First-principles data

- monoclinic zirconium titanium vanadium carbide (ZrTi3V2C6) (space group C2/m): DFT (PBEsol) density of electronic states g(E) within roughly 0.4 eV on either side of the Fermi level 0.356 states/eV per atom, G_Hill 190.9 GPa, Hill Young's modulus EH 464.8 GPa, isotropic Poisson ratio (VRH) 0.217, polycrystalline P-wave velocity 9.651 km/s, S-wave velocity of the polycrystalline material 5.801 km/s
- cubic intermetallic MgTiFe4 (space group F-43m), neutral Ti monovacancy, supercell of 24 atoms: DFT (r2SCAN) (remark: doubtful) density of electronic states g(E) within roughly 0.4 eV on either side of the Fermi level 0.697 states/eV per atom, spin polarization near EF -47.81 %, total magnetization of the cell 34.2 μB, largest atomic spin magnetic moment 2.639 μB
- monoclinic indium mercury telluride (In4HgTe3) (space group P2/c): DFT (r2SCAN) density of electronic states g(E) within roughly 0.4 eV on either side of the Fermi level 0.351 states/eV per atom
- AgCuSn (space group F-43m), In substituting for Ag, 1 in 8: optPBE-vdW density of electronic states g(E) within roughly 0.4 eV on either side of the Fermi level 0.369 states/eV per atom
- Ruddlesden-Popper Sr3Fe2O7: BEEF-vdW density of electronic states g(E) within roughly 0.4 eV on either side of the Fermi level 0.287 states/eV per atom, spin polarization near EF -36.19 %, largest atomic spin magnetic moment 2.734 μB [experimental value: ordered moment = 3.58 μB (for Fe, give or take 0.11, the in-plane moment of an elliptical helix, smaller along c, at 10 K, by neutron diffraction, on a single crystal)]
- cubic intermetallic TiV2Ru (space group F-43m), neutral vanadium-on-Ru antisite defect, supercell of 32 atoms: hybrid DFT (HSE06) density of electronic states g(E) within roughly 0.4 eV on either side of the Fermi level 0.944 states/eV per atom
- rhombohedral intermetallic MgY4Zn2Al (space group R-3m), La substituting for Y (14-fold site), 1 out of 16: r2SCAN+SOC density of electronic states g(E) within roughly 0.4 eV on either side of the Fermi level 0.778 states/eV per atom
- orthorhombic intermetallic TaW4Mo3 (space group Pmmm): SOGGA density of electronic states g(E) within roughly 0.4 eV on either side of the Fermi level 0.454 states/eV per atom
- tetragonal intermetallic Hf2Ni2Au (space group P4/mbm): DFT (r2SCAN) density of electronic states g(E) within roughly 0.4 eV on either side of the Fermi level 0.579 states/eV per atom
- orthorhombic intermetallic La2Ni3Pd2Au2 (space group Fmm2): hybrid DFT (HSE06) density of electronic states g(E) within roughly 0.4 eV on either side of the Fermi level 0.325 states/eV per atom
- orthorhombic intermetallic RuNiGaAl (space group Pmmm), Sn substituting for Al, doped with 25% tin: r2SCAN+rVV10 density of electronic states g(E) within roughly 0.4 eV on either side of the Fermi level 0.371 states/eV per atom
- trigonal zirconium titanium selenide (ZrTi4Se10) (space group P-3m1), neutral Se monovacancy (site 3 of 5), supercell of 45 atoms: HSEsol density of electronic states g(E) within roughly 0.4 eV on either side of the Fermi level 0.279 states/eV per atom
- hexagonal intermetallic Zr5InPb3 (space group P6_3/mcm), Ge substituting for In, 1 out of 4: DFT (PBEsol) density of electronic states g(E) within roughly 0.4 eV on either side of the Fermi level 0.653 states/eV per atom
- SnGe7Te4 (space group Cm): r2SCAN+rVV10 density of electronic states g(E) within roughly 0.4 eV on either side of the Fermi level 0.144 states/eV per atom, G_Hill 20.25 GPa, Hill Young's modulus EH 51.16 GPa, highest zone-center phonon frequency of the computed cell 270.4 1/cm, energy of mixing ΔE_mix (reference states: Sn2Te and Ge2Te, both in space group Cmcm) 23.34 meV per atom, isotropic Poisson ratio (VRH) 0.263
- tetragonal LaCoBN (space group P4/nmm), C substituting for B, 1 out of 8: mBEEF density of electronic states g(E) within roughly 0.4 eV on either side of the Fermi level 0.179 states/eV per atom
- hexagonal TaNbCN (space group P6_3mc), neutral Nb-on-Ta antisite defect, supercell of 32 atoms: DFT (PBEsol) density of electronic states g(E) within roughly 0.4 eV on either side of the Fermi level 0.317 states/eV per atom
- tetragonal intermetallic Ca2ZnGa3Al4 (space group P-4m2), neutral Ga monovacancy (4-fold site), supercell of 30 atoms: DFT (r2SCAN) density of electronic states g(E) within roughly 0.4 eV on either side of the Fermi level 0.287 states/eV per atom
- tetragonal intermetallic Ti3Ta2NbRu6 (space group P4mm): DFT-LDA density of electronic states g(E) within roughly 0.4 eV on either side of the Fermi level 1.087 states/eV per atom
- tetragonal intermetallic FeNi2W (space group P4/mmm), Mn substituting for Fe, doped with 25% manganese: r2SCAN+rVV10 density of electronic states g(E) within roughly 0.4 eV on either side of the Fermi level 0.778 states/eV per atom
- rhombohedral Hf3Cr2C2N3 (space group R3m), O substituting for N (site 1 of 3), 1 out of 12: DFT (r2SCAN) (remark: doubtful) density of electronic states g(E) within roughly 0.4 eV on either side of the Fermi level 0.379 states/eV per atom, spin polarization near EF 5.34 %, total magnetization of the cell 8.72 μB, largest atomic spin magnetic moment 2.573 μB
- cubic intermetallic HfFe4Al (space group F-43m), neutral Fe monovacancy, supercell of 24 atoms: DFT (PBEsol) density of electronic states g(E) within roughly 0.4 eV on either side of the Fermi level 0.906 states/eV per atom, spin polarization near EF -4.51 %, total magnetization of the cell 20.07 μB, largest atomic spin magnetic moment 1.600 μB
- orthorhombic intermetallic AuAg12Sn3 (space group Amm2), neutral Au-on-Ag antisite defect (site 1 of 7), supercell of 32 atoms: hybrid DFT (HSE06) density of electronic states g(E) within roughly 0.4 eV on either side of the Fermi level 0.250 states/eV per atom
- orthorhombic intermetallic ScHfZr2 (space group Pnma): r2SCAN+rVV10+SOC density of electronic states g(E) within roughly 0.4 eV on either side of the Fermi level 0.929 states/eV per atom
- AlB2-type HfB2, Ta substituting for Hf, 1 out of 8: DFT-LDA density of electronic states g(E) within roughly 0.4 eV on either side of the Fermi level 0.138 states/eV per atom